Simulation summary

formula	symmetry	system	functional	remark	result	observed
orthorhombic Si<sub>2</sub>GeO<sub>6</sub>	C222	+3% equibiaxial strain in (001), other strain components zero	rigid-ion Morse (force field)	-	E<sub>strained</sub> − E<sub>unstrained</sub> 21.60 meV/atom; mean biaxial stress (tension positive) 7.378 GPa	-
tetragonal CoAgAl<sub>2</sub>	P4/mmm	ferromagnetic (110) sheets with alternating magnetization	PBEsol	-	average DOS within approximately ±0.4 eV of the Fermi level 0.481 states/eV per atom; largest atomic spin magnetic moment 0.000 μ_B; energy relative to the ferromagnetically initialized state 25.96 meV per Co atom	-
orthorhombic Sn<sub>2</sub>SiGeO<sub>8</sub>	Pmmn	-	MACE-MPA-0 (machine-learned potential)	-	E<sub>f</sub> -1.97 eV per atom	-
Sb2S3	R-3m	-	SevenNet-0+D3(BJ) (machine-learned potential)	-	shear modulus (VRH average) 13.89 GPa; polycrystalline Young's modulus (Hill) 37.80 GPa; elastic stiffness constant C<sub>11</sub> 65.59 GPa; elastic stiffness constant C<sub>12</sub> 37.05 GPa; elastic stiffness constant C<sub>13</sub> 34.46 GPa; elastic stiffness constant C<sub>33</sub> 62.77 GPa	-
tungstenite (WS<sub>2</sub>)	P6<sub>3</sub>/mmc	-	GFN1-xTB (tight binding)	doubtful: it relaxed to a cell whose proportions differ from the given one's by over 8%	cell volume per atom 17.1 A^3/atom	volume 17.68 Å³/atom (diffraction)
monoclinic BaFe<sub>2</sub>O<sub>4</sub>	Cm	-	PBE+U	-	cell volume per atom 16.1 A^3/atom	BaFe2O4 (Cmc21): volume 15.47 Å³/atom (diffraction)
ScCu2InO4	C2/m	-1.5% uniaxial strain along [001]	r2SCAN	-	lattice parameter a 11.70 angstrom; b-axis length 3.279 angstrom; c-axis lattice parameter 5.593 angstrom; mass per unit volume 5.505 g/cc; mean nearest-neighbour distance 1.911 angstrom; shortest In nearest-neighbour distance 2.177 angstrom	-
cubic InAlO<sub>3</sub>	Pm-3m	-	SevenNet-0 (machine-learned potential)	-	B<sub>0</sub> 188 GPa	-